Formula  Symmetry  System  measured  Method  Remark  Result
OsZrPbSrO$_{6}$  I$\bar{4}$  -  -  vdW-DF-C09  -  density of states at the Fermi level 0.297 states/eV per atom; spin polarisation near the Fermi level -66.68 %; largest spin moment on one atom 1.265 μB
MnB$_{2}$VO$_{6}$  R$\bar{3}$  +1.12% shear strain between [11-20] and [1-100]  -  PBEsol  -  density of states within about 0.2 eV of the Fermi level 0.435 states/eV per atom; spin polarisation near the Fermi level 100 %; largest spin moment on one atom 4.108 μB; energy relative to the unstrained cell 0.349 meV/atom; shear stress 1.131 GPa
LuSi$_{2}$TaO$_{8}$  I$\bar{4}$m2  -  -  LAK  -  computed smallest direct gap 4.382 eV
ReMo$_{2}$WSe$_{8}$  -  ultrathin sheet  -  GFN1-xTB (tight binding)  -  computed band gap 0.0 eV
AuGaO2  P4mm  -  -  PBE+D3(BJ)  -  density 9.373 g/cm³; mean distance to the nearest neighbour 2.068 Å; lattice constant a 3.776 Å; lattice constant c 3.711 Å; mean distance from the Ga site to its 4 nearest neighbours 1.903 Å
Ba2SmCu3O7  Pmmm  -1% biaxial strain in the (001) plane  unstrained Ba2SmCu3O7 (Pmmm): volume 13.57 Å³/atom (diffraction)  PBEsol  -  volume 13 Å³/atom
TiTaGe2Si2  F222  -  -  PET-OMAD-S (machine-learned potential)  -  volume 15 Å³/atom
Mg$_{2}$GeO$_{4}$  P$\bar{3}$m1  -0.5% biaxial strain in the (0001) plane  -  PBE  -  mean electron effective mass 0.37 m_e
Cr3Hf2ZrN6  Amm2  at 8 GPa  -  WC  -  density of states within about 0.4 eV of the Fermi level 0.306 states/eV per atom; spin polarisation near the Fermi level 2.27 %; largest spin moment on one atom 2.585 μB
AlZr  P4/mmm  -1.6% uniaxial strain along [001]  -  EAM (force field)  -  energy relative to the unstrained cell 0.329 meV/atom; uniaxial stress, positive in tension -0.291 GPa
Sb$_{2}$Te$_{3}$  -  ultrathin sheet, +0.8% uniaxial strain along a shortest lattice vector  -  PBEsol  -  energy relative to the unstrained cell 0.272 meV/atom; uniaxial stress, positive in tension 0.465 N/m
GeSi7  R3m  on the lattice of SnSi7  -  PET-OMat-S (machine-learned potential)  -  lowest optical phonon at the zone centre (negative if imaginary) 82.49 cm⁻¹
β-MgAgSb  -  -  MgAgSb (I-4c2): longitudinal speed of sound 3.36 km/s, transverse speed of sound 1.715 km/s  PBE  -  elastic constant C33 79.43 GPa; elastic constant C44 12.83 GPa; Poisson's ratio (Hill average) 0.364; longitudinal speed of sound in a polycrystal 3.371 km/s; transverse speed of sound in a polycrystal 1.558 km/s; elastic Debye temperature 184.2 K
Mo$_{2}$SSe$_{3}$  P$\bar{3}$m1  -  -  PBE+D3(BJ)  -  computed smallest direct gap 1.440 eV
Sn$_{2}$SSe  R$\bar{3}$m  R-3m order with 25% unlike pairs  -  LDA  doubtful: it includes the strain energy of another functional's geometry  energy relative to the R-3m order with 12% unlike pairs -0.021 meV/atom
MnK$_{2}$RbF$_{5}$  P4/mbm  -  -  r²SCAN  -  net magnetic moment 0.6 μB/atom
Hg$_{4}$CdSTe$_{4}$  Imm2  -  -  MACE-MPA-0+D3(BJ) (machine-learned potential)  -  shear modulus (Hill average) 12.46 GPa; Young's modulus (Hill average) 33.86 GPa
SnSi$_{2}$  I4/mmm  -  -  PET-OMAD-S (machine-learned potential)  -  energy relative to the P-3m1 structure 142.9 meV/atom
In$_{2}$GeSiO$_{7}$  Cm  +3% biaxial strain in the (001) plane  -  PBE  -  volume 13 Å³/atom
Ti$_{2}$NiRu  P4/mmm  -  -  PBEsol  -  density of states within about 0.2 eV of the Fermi level 1.029 states/eV per atom; mean Fermi velocity 2.892 10⁵ m/s
BiLaLi$_{2}$S$_{4}$  C2/m  -  -  PBEsol  -  formation energy -1.3 eV/atom
Ti$_{2}$MgO$_{4}$ spinel  Fd$\bar{3}$m  -  -  MACE-MPA-0 (machine-learned potential)  -  volume 11 Å³/atom
TiMg$_{4}$SiO$_{8}$  F$\bar{4}$3m  -  -  PBEsol  doubtful  mean electron effective mass 3.68 m_e
Al$_{3}$P$_{2}$As  P3m1  on the lattice of Ga3P2As  -  WC  -  computed band gap 1.2 eV